{"compound": "Pt3Se4Te2", "space_group": "P3m1", "system": "at 1 GPa", "method": "r2SCAN+D3(BJ)", "remark": "without LO-TO splitting", "highest zone-center phonon frequency [cm⁻¹]": 218}
{"compound": "AuSbSe2", "space_group": "R-3m", "system": "on the lattice of AuIrSe2", "method": "HSE06", "mean distance to the nearest neighbour [Å]": 2.311, "mean distance from the Sb site to its 6 nearest neighbours [Å]": 2.591}
{"compound": "SrYAg2", "space_group": "P4/mmm", "system": "on the lattice of SrCaAg2", "method": "TPSS", "remark": "doubtful: the average over energy may be far from the value at the Fermi level itself, and can even change the other way", "density of states within about 0.2 eV of the Fermi level [states/eV per atom]": 0.866}
{"compound": "CaMg₅Bi₄", "space_group": "P3̄m1", "method": "PBEsol", "shear modulus (Hill average) [GPa]": 18.48, "Young's modulus (Hill average) [GPa]": 47.91, "elastic constant C11 [GPa]": 66.62, "elastic constant C12 [GPa]": 32.09, "elastic constant C13 [GPa]": 22.14, "elastic constant C33 [GPa]": 66.74}
{"compound": "Rb₂GeSeTe", "space_group": "P2₁/m", "method": "revM06", "calculated smallest direct gap [eV]": 2.968}
{"compound": "alpha-oxygen (O)", "system": "at 3 GPa", "method": "r2SCAN+D3(BJ)", "remark": "without LO-TO splitting", "highest zone-center phonon frequency [cm⁻¹]": 1625}
{"compound": "Na₈SeS₃", "space_group": "Pm3̄m", "method": "PET-MAD-S 1.6+D3(BJ) (machine-learned potential)", "shear modulus (Hill average) [GPa]": 18.83, "Young's modulus (Hill average) [GPa]": 46.44, "highest zone-centre vibration of the computed cell [cm⁻¹]": 257.7, "energy of mixing from Na2S and Na2Se in the Fm-3m structure [meV/atom]": 2.789, "Poisson's ratio (Hill average)": 0.233, "longitudinal speed of sound in a polycrystal [km/s]": 5.004}
{"compound": "MgAl₂O₄", "space_group": "Cmcm", "system": "+1.5% uniaxial strain along [100]", "method": "HSE06", "calculated band gap [eV]": 7.00}
{"compound": "stannite Cu2ZnGeS4", "space_group": "I-42m", "system": "+2.4% uniaxial strain along [001]", "method": "HISS", "calculated smallest direct gap [eV]": 2.382, "energy relative to the unstrained cell [meV/atom]": 2.213, "uniaxial stress, positive in tension [GPa]": 1.615, "lab value": "unstrained Cu2ZnGeS4 (stannite, I-42m): band gap 2.25 eV (300 K, direct)"}
{"compound": "Be4Se3O", "space_group": "P-43m", "method": "r2SCAN+rVV10", "hole mass (harmonic mean over directions) [m_e]": 0.468}
{"compound": "MgRu₂Al₃", "space_group": "P4/mmm", "method": "MACE-MPA-0 (machine-learned potential)", "formation energy [eV per atom]": -0.50}
{"compound": "Li2CdSiSe2Te2", "space_group": "Fmm2", "method": "PBEsol", "formation energy [eV per atom]": -0.62}
{"compound": "LiCu₂VS₄", "space_group": "P4̄2m", "method": "PBEsol", "remark": "doubtful", "mean electronic relative permittivity": 5.726, "long-wavelength refractive index (mean over directions)": 2.393}
{"compound": "YAlO₃", "space_group": "Pnma", "system": "-2.4% biaxial strain in the (001) plane", "method": "r2SCAN", "lowest optical phonon at the zone centre (negative if imaginary) [cm⁻¹]": 132.8, "mean electronic relative permittivity": 3.874, "long-wavelength refractive index (mean over directions)": 1.968, "lab value": "unstrained YAlO3 (Pnma): refractive index 1.95 (single crystal, at 370 nm, Ce-activated); unstrained YAlO3 (orthorhombic distorted perovskite (Pbnm), Pnma): electronic permittivity 3.677 (single crystal, along a, 300 K, spectroscopic ellipsometry)"}
{"compound": "Tl2VF6", "space_group": "Fm-3m", "system": "+1.6% uniaxial strain along [111]", "method": "optB88-vdW", "spin polarisation near the Fermi level [%]": 100, "largest spin moment on one atom [μB]": 0.954}
{"compound": "Ta₂GeSi₃", "space_group": "P4/nmm", "system": "on the lattice of W2GeSi3", "method": "HSE06", "calculated band gap [eV]": 0.00, "lab value": "unstrained TaGe0.5Si1.5 (alloy): band gap 0 eV (metallic, no gap)"}
{"compound": "LaFeSi₃", "space_group": "I4mm", "method": "PET-OMat-S (machine-learned potential)", "volume [Å³ per atom]": 17.1}
{"compound": "Pd₉AgAu₂", "space_group": "P3̄m1", "method": "PET-OMat-S (machine-learned potential)", "formation energy [eV per atom]": -0.06}
{"compound": "TiNiSi₂", "space_group": "Pmn2₁", "method": "r2SCAN", "formation energy [eV per atom]": -0.55}
{"compound": "MgSiO3", "space_group": "C2/m", "system": "+2.4% biaxial strain in the (001) plane", "method": "DD-RSH-CAM", "calculated smallest direct gap [eV]": 8.727, "lab value": "unstrained MgSiO3 (enstatite, Pbca): band gap 8.8 eV (300 K, normal-incidence specular reflectance)"}
{"compound": "W₄SeTe₇", "space_group": "Cm", "system": "+0.8% uniaxial strain along [001]", "method": "r2SCAN+rVV10", "lowest optical phonon at the zone centre (negative if imaginary) [cm⁻¹]": 21.32}
{"compound": "V₂W", "space_group": "C2/m", "method": "SevenNet-l3i5 (machine-learned potential)", "lowest optical phonon at the zone centre (negative if imaginary) [cm⁻¹]": 94.62}
{"compound": "Mg₃ZrTi₂Pd₆", "space_group": "Immm", "method": "vdW-DF2", "volume [Å³ per atom]": 17.6}
{"compound": "wolframite-type ScNbO4", "space_group": "P2/c", "method": "optB86b-vdW", "formation energy [eV per atom]": -3.24}
{"compound": "CsMgZn₃Bi₃", "space_group": "Pmm2", "method": "SG4", "calculated band gap [eV]": 0.00}
{"compound": "CsOsF6", "space_group": "R-3", "system": "-1.5% uniaxial strain along [1-100]", "method": "HSE06", "lowest optical phonon at the zone centre (negative if imaginary) [cm⁻¹]": 28.58}
{"compound": "MgHg₃S₄", "space_group": "P4̄m2", "method": "PBEsol", "remark": "doubtful", "lattice thermal conductivity along the c axis at 300 K [W/(m K)]": 0.940}
{"compound": "SnSeTe", "space_group": "C2/m", "method": "PET-OMat-S (machine-learned potential)", "remark": "doubtful: it relaxed to a cell whose proportions differ from the given one's by over 8%", "lowest optical phonon at the zone centre (negative if imaginary) [cm⁻¹]": 46.79}
{"compound": "rock-salt TaC", "space_group": "Fm-3m", "method": "PBEsol", "density of states within about 0.4 eV of the Fermi level [states/eV per atom]": 0.311}
{"compound": "KIrO₂", "space_group": "P6₃/mmc", "method": "MN15", "calculated smallest direct gap [eV]": 5.599}
{"compound": "NbCu₂", "space_group": "I4/mmm", "method": "HISS+SOC", "density of states within about 0.2 eV of the Fermi level [states/eV per atom]": 0.645, "mean Fermi velocity [10⁵ m/s]": 5.985}
{"compound": "TiNbSiC", "space_group": "P6̄m2", "method": "PBEsol", "density of states within about 0.2 eV of the Fermi level [states/eV per atom]": 0.517, "shear modulus (Hill average) [GPa]": 86.27, "Young's modulus (Hill average) [GPa]": 226.1, "elastic constant C11 [GPa]": 258.6, "elastic constant C12 [GPa]": 159.1, "elastic constant C13 [GPa]": 162.0}